[r2SCAN+D3] orthorhombic BaHgS2 in Pmc21: enthalpy of formation = -1.41 eV per atom
[MS2] antifluorite K2Te: enthalpy of formation = -1.08 eV per atom
[r2SCAN-L] Cs4Ge(P2Se6)2 in Pca21: enthalpy of formation = -0.65 eV per atom
[AM05] tetragonal USi2: enthalpy of formation = -0.35 eV per atom; vs experiment: formation enthalpy -128.1 kJ/mol (tellurium reaction calorimetry)
[LAK] tetragonal Cu4O3 in I41/amd: enthalpy of formation = -0.81 eV per atom
[DFT (LDA)] orthorhombic Cs2AgF4 in Cmce: enthalpy of formation = -2.28 eV per atom
[DFT-PBEsol] monoclinic BiVO2(SeO3)2 in P21/c: enthalpy of formation = -1.40 eV per atom
[r2SCAN+rVV10] Zr2Co in I4/mcm: enthalpy of formation = -0.16 eV per atom; vs experiment: formation enthalpy -79.3 kJ/mol (by direct synthesis calorimetry)
[optB86b-vdW] monoclinic CuO in C2/c: enthalpy of formation = -0.69 eV per atom; vs experiment: formation enthalpy -157.3 kJ/mol (tenorite, 298 K)
[revPBE] cubic Tl2O3: enthalpy of formation = -0.50 eV per atom; vs experiment: formation enthalpy -390 kJ/mol, or -0.808 eV/atom (298 K)
[SCAN] cubic HoIr in Pm-3m: enthalpy of formation = -1.02 eV per atom; vs experiment: formation enthalpy -161 kJ/mol (298 K, high temperature calorimetry)
[PET-OMATPES (a learned potential that was trained on r2SCAN), at its own relaxed structure and not DFT's] monoclinic OsGe2 in C2/m: enthalpy of formation = -0.07 eV per atom
[SCAN] tetragonal HgIn2Te4 in I-42m: enthalpy of formation = -0.34 eV per atom
[BEEF-vdW] half-Heusler LiZnP: enthalpy of formation = -0.57 eV per atom
[revPBE+D3] orthorhombic Cs2Cd3Te4 in Ibam: enthalpy of formation = -0.62 eV per atom
[HSEsol] tetragonal BiOCl: enthalpy of formation = -1.30 eV per atom; vs experiment: formation enthalpy -366.9 kJ/mol, or -1.268 eV/atom (tetragonal, 298 K)
[PBE0] melilite-type Sr2MgSi2O7: enthalpy of formation = -3.12 eV per atom; vs experiment: formation enthalpy -921.74 kcal/mol, or -3.3309 eV/atom (298 K)
[hybrid DFT (HSE06)] tetragonal Li2PbGeS4 in I-42m: enthalpy of formation = -0.90 eV per atom
[vdW-DF2] pseudo-hollandite TlCr5Se8: enthalpy of formation = -0.57 eV per atom
[PBE+D3] orthorhombic ZrI3 in Pmmn: enthalpy of formation = -0.94 eV per atom; vs experiment: ZrI3 (phase not stated): formation enthalpy -397.48 kJ/mol (298 K)
[r2SCAN0] cubic Ni3S4 in Fd-3m: enthalpy of formation = -0.61 eV per atom; vs experiment: formation enthalpy -301.2 kJ/mol (298 K)
[PET-MAD (a learned potential that was trained on r2SCAN), at its own relaxed structure and not DFT's] cotunnite (PbCl2) in Pnma: enthalpy of formation = -1.41 eV per atom; vs experiment: formation enthalpy -359.1 kJ/mol (C23, 298 K)
[SCAN] MoPt2-type VPt2 in Immm: enthalpy of formation = -0.73 eV per atom; vs experiment: formation enthalpy -111.6 kJ/mol (direct synthesis calorimetry at 1473 K)
[DFT (LDA)] CsNO3 in P31: enthalpy of formation = -1.36 eV per atom; vs experiment: formation enthalpy -118.11 kcal/mol (298 K)